1. Mo4AgCuAl10 (Pmmm), neutral Cu-on-Mo antisite (site 2 of 3), 32-atom cell: r2SCAN average outward displacement of the defect's nearest neighbors -0.012 Å, maximum atomic displacement in the host lattice 0.213 Å
2. MgLa₃Al (Cmcm, No. 63): BLYP density of states N(E) averaged over approximately EF ± 0.2 eV 1.027 states/eV per atom
3. InHBr(0 0 1) (C2/m, No. 12), 8.9 Å thick film: MVS electron affinity (EA) 2.61 eV
4. Lu4Hf3O12 (P-1), (001) surface, 12.4 Å film: PBEsol electron affinity (EA) 2.55 eV
5. Sn₃GeO₅ (P2₁, No. 4), v_{Sn}× (site 2 of 3), simulation box of 36 atoms: vdW-DF2 computed largest eigenvalue gap in the neighborhood of the Fermi level 1.279 eV, computed energy separation between the highest filled and lowest empty states 1.279 eV
6. SrAlSiH(11-20) (P3m1, No. 156), 8.4 Å thick film: GW (G0W0@r2SCAN) computed E_gap 1.63 eV; vs expt.: bulk SrAlSiH (P3m1): band gap = 0.63 eV (powder, optical absorption)
7. CaIn3 (P63/mmc), neutral Ca-on-In antisite, 24-atom cell, Ca-rich: r2SCAN+SOC (remark: doubtful: it includes the strain energy of another functional's geometry) E_f -0.72 eV
8. ErNiC2 (Amm2): PBEsol+DMFT maximum dynamically screened moment of a d shell in the paramagnetic state 0.044 Bohr magnetons, largest instantaneous d-shell moment m_inst 1.061 Bohr magnetons
9. TaMoCo₃Al₇ (P1, No. 1), Si_{Al} (next to 10 Al, 1 Mo and 1 Ta), 1 out of 21: optB88-vdW density of states N(E) averaged over approximately EF ± 0.4 eV 0.707 states/eV per atom
10. La2GeMoO8 (I-4), neutral O vacancy (next to 1 Mo), 24-atom cell, from the pure elements: WC (remark: doubtful: it includes the strain energy of another functional's geometry) E_f 5.12 eV
11. silver copper sulfide (AgCuS) (Pnma, No. 62): BLYP+D3 (remark: doubtful: it includes the strain energy of another functional's geometry) formation enthalpy -0.34 eV atom⁻¹
12. CoCu₃ (C2/m, No. 12): WC magnetic moment per atom 0.38 Bohr magnetons per atom
13. AuSn₅Sb₄(1 0 0) (I4/mmm, No. 139), 4.2 Å thick film: r2SCAN mean nearest-neighbour (NN) spacing 2.840 Å, film thickness t from the outermost nuclear positions 3.224 Å, shortest interatomic contact 2.777 Å
14. ScPd (Cmcm), (110) surface, 9.4 Å film: HSE06 computed E_gap 0.00 eV; vs expt.: bulk ScPd (CsCl type, Pm-3m): band gap = 0 eV (a metal, no gap)
15. TiTaB₃(0 0 1) (Cmcm, No. 63), 10.7 Å thick film: HSE06 WF 4.42 eV
16. Ba5Se4Te (I4/m): HSE06 formation enthalpy -2.24 eV atom⁻¹
17. Pt₂In₃ (P-3m1, No. 164): PBEsol density of states N(E) averaged over approximately EF ± 0.2 eV 0.227 states/eV per atom
18. MgRh₂NiC (P4/mmm, No. 123), Ru_{Rh}, 1 out of 12: HSE06 density of states N(E) averaged over approximately EF ± 0.4 eV 0.305 states/eV per atom
19. ordered Hf₂CoNiSi₀.₅Ge₃.₅ (Cm, No. 8): HSE06 formation enthalpy -0.37 eV atom⁻¹
20. Fr₄ZnP₂ (R-3m, No. 166), Se_{P}, 1 out of 8: r2SCAN lattice parameter a 6.342 Å, unit cell dimension c 28.08 Å, mean nearest-neighbor distance dNN of the dopant site 2.314 Å, change in average atomic volume 2.607 %
21. AgAl₇(11-20) (R-3m, No. 166), 7.2 Å thick film: PBEsol density of states N(E) averaged over approximately EF ± 0.2 eV 0.391 states/eV per atom
22. Na₄TcO₅ (I4, No. 79), Mn_{Na}, 1 out of 12: r2SCAN+rVV10 (remark: doubtful: the cells may be in different spin or electronic states, so their differences needn't come from the stated change) density of states N(E) averaged over approximately EF ± 0.4 eV 0.172 states/eV per atom
23. SrPtGa3 (C2/c), Si substituting for Ga (5-fold site), 1 in 18: HSE12 density of states N(E) averaged over approximately EF ± 0.4 eV 0.239 states/eV per atom
24. MoAl₄ (Cm, No. 8), Ni_{Al} (site 2 of 7), 1 out of 24: PBEsol density of states N(E) averaged over approximately EF ± 0.4 eV 0.463 states/eV per atom